CsRbAu2I2F4 (Cm); PBEsol (remark: without LO-TO splitting); highest zone-center phonon: 572 cm-1
Ag4SnSb (P4/mmm); AM05 (remark: without LO-TO splitting); highest zone-center phonon: 146 cm-1
NbTaV (P3m1); PET-OMat-S (machine-learned potential) (remark: without LO-TO splitting); highest zone-center phonon: 173 cm-1
Zn3CdS3Te (P3m1); r²SCAN (remark: without LO-TO splitting); highest zone-center phonon: 328 cm-1
InZr4AlC2 (P-6m2); PET-MAD-S 1.6 (machine-learned potential) (remark: without LO-TO splitting); highest zone-center phonon: 557 cm-1
AlRbF4 (P4/mmm); PBEsol (remark: without LO-TO splitting); highest zone-center phonon: 664 cm-1
Sn3Si4 (R-3m); PBEsol (remark: without LO-TO splitting); highest zone-center phonon: 451 cm-1
VTa5 (P4/mmm), +3% strain applied along the [110] axis; HSE06 (remark: without LO-TO splitting); highest zone-center phonon: 215 cm-1
Pb2RbCsF6 (Pm); PET-MAD-S 1.6 (machine-learned potential) (remark: without LO-TO splitting); highest zone-center phonon: 439 cm-1
Ca3Sb2S4Te2 (R-3m); HSE06+D3(BJ) (remark: without LO-TO splitting); highest zone-center phonon: 332 cm-1
SnAu4Pd (C2/m), biaxially strained by +2.25% in the (010) plane; r²SCAN (remark: without LO-TO splitting); highest zone-center phonon: 135 cm-1
TaAlBa2O6 (P4/mmm); PBEsol (remark: without LO-TO splitting); highest zone-center phonon: 704 cm-1
Y2PtAg (Fm-3m); PET-OMAD-S (machine-learned potential) (remark: without LO-TO splitting); highest zone-center phonon: 177 cm-1
1:2 ordered perovskite Ta2CaBa3O9, strained +1.5% in shear between [1-100] and [11-20]; PBEsol (remark: without LO-TO splitting); highest zone-center phonon: 822 cm-1
Mo6CuAg (Pm-3); PET-OMat-S (machine-learned potential) (remark: without LO-TO splitting); highest zone-center phonon: 238 cm-1
NbSrNO2 (P4mm); PBEsol (remark: without LO-TO splitting); highest zone-center phonon: 778 cm-1
ZnAu3Y4 (P4/mmm); r²SCAN (remark: without LO-TO splitting); highest zone-center phonon: 179 cm-1
BaS3 (Aea2), +1.2% uniaxial strain along [010]; r²SCAN (remark: without LO-TO splitting); highest zone-center phonon: 477 cm-1
Mg2SiGeP4 (I-4); PBEsol (remark: without LO-TO splitting); highest zone-center phonon: 469 cm-1
BiLaO3 (R-3); PBEsol (remark: without LO-TO splitting); highest zone-center phonon: 540 cm-1
PNO2F6 (Cmmm); rVV10 (remark: without LO-TO splitting); highest zone-center phonon: 2320 cm-1
hexagonal HfB2, -3% strain applied along the [11-20] axis; rev-vdW-DF2 (remark: without LO-TO splitting); highest zone-center phonon: 892 cm-1
YHOSe (P21/m); r²SCAN+D3(BJ) (remark: without LO-TO splitting); highest zone-center phonon: 3638 cm-1
V2C (P-31m); r²SCAN (remark: without LO-TO splitting); highest zone-center phonon: 716 cm-1
Hf2SiGeO8 (I-4m2); SevenNet-0 (machine-learned potential) (remark: without LO-TO splitting); highest zone-center phonon: 937 cm-1
FeBiB2O6 (R-3), constrained to the YFeB2O6 lattice; HISS (remark: without LO-TO splitting); highest zone-center phonon: 1331 cm-1
Zn3Be2Se4Te (R3m); SevenNet-0 (machine-learned potential) (remark: without LO-TO splitting); highest zone-center phonon: 515 cm-1
PbInTe (R-3m), constrained to the InGeTe lattice; rVV10 (remark: without LO-TO splitting); highest zone-center phonon: 196 cm-1
AlGeTe3 (P-31m); LDA (remark: without LO-TO splitting); highest zone-center phonon: 291 cm-1
Y2CN2O2 (P63/mmc), +1.5% strain applied along the [0001] axis; r²SCAN (remark: without LO-TO splitting); highest zone-center phonon: 2219 cm-1
MgHg4STe4 (Imm2), -1% uniaxial strain along [001]; MACE-MPA-0 (machine-learned potential) (remark: without LO-TO splitting); highest zone-center phonon: 255 cm-1
beta-MoZnO4; MACE-MPA-0 (machine-learned potential) (remark: without LO-TO splitting); highest zone-center phonon: 817 cm-1 [measured: highest zone-centre phonon 878 cm⁻¹ (powder, FT-Raman)]